DFT results

We ran r²SCAN on the (1 0 0) face of NiCu₃Be₄ intermetallic in Im3̄m (NSP calculation) and found that its surface energy is 2.19 J m⁻².

We ran r2SCAN+U on rubidium iron titanium oxide (Rb₂FeTiO₄) in I4̄ and found that its mass per unit volume is 4.11 g/cm3 and its signed distance to the hull of all other phases (positive above) is 16 meV per atom.

We ran r2SCAN+rVV10 on Ge1 Sb1 Se1 in C2/m and found that its atomic volume is 28.3 A^3/atom.

When Dy2 Mg1 N6 Ta2 W1 in Cmcm is calculated with HSE06 (remark: 4f levels left out), the theoretical bandgap is 1.04 eV.

We ran HSE06 on Ag4 La2 Te8 Th1 Tl2 in C2/m (temperature: 300) and found that its lattice thermal conductivity (LTC) along the highest-LTC direction, HSE06-BTE, 300 K is 0.45 W/(m·K), its average isotopically pure lattice thermal conductivity at 300 K (BTE, HSE06) is 0.31 W/(m·K), its four-phonon scattering rate normalized to the total rate for heat-carrying phonons at 300 K (BTE at the HSE06 level) is 27.9 %, its cutoff MFP giving half of the total lattice thermal conductivity at 300 K by the BTE with the HSE06 hybrid functional is 2.4 nm, its κ_L along a at 300 K (HSE06, BTE) is 0.17 W/(m·K) and its HSE06-BTE κ_l ∥ b at 300 K is 0.45 W/(m·K).

When gallium tin selenide (Ga₂SnSe₃) in P6₃mc is calculated with r2SCAN+rVV10 with independent particles and HSE06's gap, at long wavelengths, the long-wavelength birefringence in the independent-particle approximation is 0.088 and the static refractive index in the independent-particle approximation is 2.77.

When As3 Se2 in R3̄m is calculated with rev-vdW-DF2, the net spin moment is 0.00 μB/atom.

When Be2GeSiN4 in I-4 (temperature: 300) is calculated with r²SCAN, the r2SCAN BTE lattice thermal conductivity along c at 300 K is 110.43 W/(m·K) and the relative increase in r²SCAN κ_lat at T = 300 K on removing phonon-isotope scattering is 16.4 %.

We ran evGW0 on silicon disulfide in Ibam and found that its theoretical bandgap is 6.03 eV.

When CsCl-type MgPd (NSP calculation) is calculated with r2SCAN+rVV10, the E_f is -0.70 eV atom⁻¹.

We ran r2SCAN+U on strontium copper oxide (Sr₃Cu₄O₈) in Ibam and found that its atomic volume is 13.7 A^3/atom.

We ran phonons at Γ and the response to a field (r2SCAN) on AcP in Fm-3m (temperature: 900, bands: hse06, carriers: electrons, doping: 19) and found that its static dielectric constant used in AMSET is 45.0 and its effective polar-optical-phonon (POP) energy is 32 meV.

When As4 Be1 In6 Se4 in P4̄2m is calculated with r2SCAN+rVV10, the atomic volume is 26.9 A^3/atom.

When the (112) surface of Gd2Mn2Ni5Cu3 in Cmcm is calculated with r²SCAN, the surface energy is 1.83 J m⁻².

When magnesium manganese fluoride (MgMn₂F₆) in R3 is calculated with a switching path (energies and Berry phases in r2SCAN+U), the ideal switching field is 63.4 MV/cm.

When the (2 0 1) face of Ta₈MoGa₂Sn intermetallic in C2/c is calculated with r²SCAN, the work function φ is 4.00 eV.

We ran r2SCAN with the coupling to phonons on CuBe₆ intermetallic in R3̄ (spin-orbit: if heavy) and found that its linear specific heat coefficient γ_el (r2SCAN, incl. any SOC correction) is 2.38 mJ/(mol K²).

We ran r2SCAN+U on manganese rhodium oxide (MnRh₂O₄) in Pnma and found that its mass per unit volume is 7.43 g/cm3 and its signed distance to the hull of all other phases (positive above) is 56 meV per atom.

We ran r²SCAN on calcium nitride in R3̄c and found that its atomic volume is 18.1 A^3/atom.

We ran r2SCAN+rVV10 on the (001) surface of ScSbTe in P4/nmm and found that its surface energy is 0.56 J m⁻².

We ran r²SCAN on the (101) surface of CoZn in P4/mmm and found that its work function φ is 4.64 eV.

When HP-bismuth(III) oxide is calculated with r2SCAN+rVV10, the atomic volume is 15.5 A^3/atom. Measurements on Bi2O3 (P-421c) find a volume of 16.91 Å³/atom (diffraction).

We ran r²SCAN on Zr3Al in Pm-3n (spin-orbit: if heavy) and found that its ω_log (r2SCAN, with any SOC correction) is 14.5 meV, its clean-limit London penetration depth (r2SCAN, with any spin-orbit correction) is 70 nm, its clean-limit coherence length (r2SCAN, with any SOC correction) is 45 nm, its r2SCAN pairing gap variation over the Fermi surface, with spin-orbit correction if any is 67 % and its λ × mean-squared phonon energy from r2SCAN (SOC correction included, if any) is 205 meV².

We ran r²SCAN on Ta₃Re intermetallic in P4/mmm and found that its atomic volume is 17.1 A^3/atom.

We ran r2SCAN+rVV10 on ordered Hg₀.₇₅Zn₀.₂₅Au₂O₄ in P4̄ and found that its atomic volume is 12.7 A^3/atom.

We ran Boltzmann equation in PET-MAD, on a structure that the potential relaxed and DFT didn't on barium copper oxide (BaCu₆O₄) in Pbcn (temperature: 300) and found that its isotropic average of the lattice thermal conductivity κ_l at 300 K from MLP-based BTE calculations is 1.02 W/(m·K), its maximum directional lattice thermal conductivity κ_lat at T = 300 K (BTE with MLIP force constants) is 1.23 W/(m·K), its lowest directional lattice thermal conductivity at 300 K from the Boltzmann transport equation with a machine-learning interatomic potential is 0.91 W/(m·K), its ratio of κ_L along the most conductive direction to that along the least conductive at 300 K (Boltzmann transport, ML interatomic potential) is 1.35, its direction-averaged LTC in the isotopically pure limit at 300 K (MLP-based phonon BTE) is 1.02 W/(m·K) and its avg. phonon linewidth/frequency (300 K, BTE, ML potential) is 3.44 %.

When KTO in Pm3̄m (temperature: 300) is calculated with Boltzmann equation in r2SCAN, the r2SCAN direction-averaged lattice thermal conductivity κ_L at 300 K is 10.51 W/(m·K), the smallest eigenvalue of the κ_L tensor at 300 K (r2SCAN-BTE) is 10.51 W/(m·K), the κ_L,max/κ_L,min at 300 K (r2SCAN, BTE) is 1.00, the mean relative phonon linewidth at 300 K (r2SCAN) is 2.3 % and the proportion of κ_L due to wave-like phonon tunnelling at 300 K (Boltzmann equation, r2SCAN) is 6.15 %. In the lab, it shows a thermal conductivity of 13.4 W/(m K) (300 K, 3-omega).

When the (0 0 1) face of ordered Sr₁.₅Ca₀.₅MnO₄ in P4mm is calculated with r2SCAN+U, the surface energy is 0.66 J m⁻².

We ran r²SCAN on V6PtBe in Pm-3 and found that its K_0 is 187 GPa.

We ran HSE06 on iron hafnium telluride (FeHfTe) in F4̄3m and found that its theoretical bandgap is 1.80 eV.

We ran BSE on r2SCAN on F5 O1 Rb1 Ru1 in P1 and found that its linear dichroism at the O 1s absorption edge is 10.27 Mb and its BSE core-exciton binding energy of the first O K-edge peak is 3.3 eV.

We ran r²SCAN on S4 Sc6 Se1 in C2/m and found that its width of the hyperbolic energy window is 0.00 eV, its C* is 12, its lightness index L* is 80, its colour coordinate a* is 2, its b* is 11 and its lowest plasma energy E_p over electric-field directions is 2.09 eV.